Simulation summary

crystal & space group & case & method & remark & result & measured \\
\hline
Hg2MgTe3 & I4/mmm & - & DFT-PBEsol & - & bulk modulus 54 GPa & - \\
K2CdSnCl6 & R3 & on the lattice of K2CdSnBr6 & r2SCAN+D3(BJ) & - & computed smallest direct gap 3.034 eV & - \\
Hf1 Nb1 Te4 & P$\bar{3}$m1 & - & TASK & - & computed band gap 0.0 eV & - \\
Cs1 Na2 O1 Se3 Ta1 & Cm & - & HLE17 & - & computed band gap 2.7 eV & - \\
Rh2O3(II)-type iron(III) oxide & - & - & DFT-r2SCAN & - & volume 10 Å³/atom & Fe2O3 (R-3c): volume = 10.06 Å³/atom (diffraction) \\
ordered InP$_{0.2}$As$_{0.8}$ & Imm2 & biaxially strained by +0.75% in the (100) plane & PBEsol0 & doubtful: the k-mesh, or the interpolation on it, may be too coarse & computed band gap 0.9 eV & - \\
manganese selenate (MnSeO$_{4}$) & Cmcm & - & DFT-PBEsol & - & largest spin moment on one atom 4.428 μB & ordered moment = 4.76 μB (α, NiSO4 type, for Mn, 5 K, neutron diffraction) \\
Cu2 O5 W1 & C2/m & - & optB88-vdW & doubtful: it includes the strain energy of another functional's geometry & formation energy -1.5 eV/atom & - \\
S1 Ti3 & P6$_{3}$22 & - & WC & doubtful: the average over energy may be far from the value at the Fermi level itself, and can even change the other way & density of states within about 0.2 eV of the Fermi level 0.685 states/eV per atom & - \\
C$_{4}$H$_{8}$CuN$_{2}$O$_{4}$ & P2$_{1}$/c & - & PBEsol+D3(BJ) & - & magnetic moment 0.1 μB/atom & - \\
Cu2 Sn1 Te3 & Imm2 & pressurized to 1 GPa & r2SCAN+D3(BJ) & - & volume 28 Å³/atom & - \\
Se1 Te1 Zr1 & I2$_{1}$2$_{1}$2$_{1}$ & uniaxial [010] strain of +0.5% & DFT-r2SCAN & - & computed smallest direct gap 1.665 eV & - \\
Cs2TaOBr5 & I4mm & - & DFT-r2SCAN & - & computed band gap 2.3 eV & - \\
Al1 Ga1 Se3 & Cmc2$_{1}$ & biaxially strained by +1.2% in the (010) plane & rev-vdW-DF2 & - & electron effective mass 0.13 m_e & - \\
Co1 Fe4 Mn2 Ni5 & Pmm2 & uniaxial [010] strain of -0.5% & DFT-HSE06 & - & computed band gap 0.0 eV & - \\
Zr3TiO8 & I-42m & +1.6% biaxial strain in the (001) plane & PET-MAD-S 1.6 (machine-learned potential) & - & volume 11 Å³/atom & - \\
Au3 Fe1 Ti4 & P4/mmm & biaxially strained by +1.5% in the (110) plane & TM & - & density of states within about 0.2 eV of the Fermi level 1.115 states/eV per atom & - \\
Ag2 Br6 W1 & R$\bar{3}$ & biaxially strained by +1.5% in the (0001) plane & r2SCAN+rVV10 & - & volume 27 Å³/atom & - \\
Ti2WAl2 & C2/m & at 5 GPa & DFT-PBEsol & - & volume 15 Å³/atom & - \\
Cd1 Se3 Sn2 & Immm & - & SOGGA & - & formation energy -0.4 eV/atom & - \\
Ag2 Ba1 Mg2 Sr1 & Fmm2 & - & LAK & - & density of states within about 0.4 eV of the Fermi level 0.619 states/eV per atom & - \\
Co1 Pd1 & Pmma & biaxially strained by -3% in the (001) plane & DFT-PBEsol & - & orbital moment of the most magnetic element 0.079 μB; energy relative to the unstrained cell 27.71 meV/atom; mean in-plane stress, positive in tension -12.19 GPa & - \\
HP1-silicon disulfide & - & shear strain of +1.2% between the [010] and [100] directions & PET-OMat-S+D3(BJ) (machine-learned potential) & - & energy relative to the unstrained cell 0.100 meV/atom; shear stress 0.128 GPa & - \\
Ga1 Nb6 Sn1 & Pm$\bar{3}$ & - & DFT-r2SCAN & - & formation energy -0.2 eV/atom & - \\